r2SCAN meta-GGA gives V8N (space group No. 136) a V/N of 12.4 A^3/atom.
In the lab, RhSn (P213) shows a volume of 16.92 Å³/atom (diffraction). r2SCAN meta-GGA gives B20 RhSn a V/N of 17.1 A^3/atom.
r2SCAN meta-GGA gives TaRuP (space group No. 62) a V/N of 13.9 A^3/atom.
Measurements on BAs (F-43m) find a volume of 13.63 Å³/atom (diffraction). HSEsol gives cubic boron arsenide (space group No. 216) a V/N of 13.4 A^3/atom.
r2SCAN meta-GGA predicts that Gd2CCl (space group P63/mmc) has a V/N of 20.3 A^3/atom.
r²SCAN+rVV10 predicts that Sc4Bi3Se (space group P-6m2) has a V/N of 25.6 A^3/atom.
r2SCAN meta-GGA predicts that Ba3AlO5 (space group No. 62) has a V/N of 17.2 A^3/atom.
r2SCAN meta-GGA predicts that Ti4In3 (space group No. 176) has a V/N of 19.2 A^3/atom.